With r²SCAN+rVV10, we obtain for monoclinic MoZnO4 a theoretical band gap Eg of 2.49 eV. In experiments on it, the optical gap is 3.17 eV (at an unstated temperature, by optical absorption, on a powder of microcrystals). With HSE06, we obtain for TbTiO3Br (C2/m) (remark: 4f levels left out) a theoretical band gap Eg of 4.40 eV. With HSE06, we obtain for Mg2Cd2Te3Se (P-4m2) a theoretical band gap Eg of 2.09 eV. Calculations on CaTi3O7 (Pnma) with HSE06 yield a theoretical band gap Eg of 4.64 eV. With HSE06, we obtain for ordered Mg0.8Cd0.2S (P3m1, no. 156) a theoretical band gap Eg of 3.25 eV. With HSE06, we obtain for TbLiS2 (R-3m, no. 166) (remark: 4f levels left out) a theoretical band gap Eg of 2.80 eV. With HSE06, we obtain for Si5O25P6 (R-3, no. 148) a theoretical band gap Eg of 7.84 eV. Calculations on Zn2PtO4 (Imma) with HSE06 yield a theoretical band gap Eg of 2.34 eV.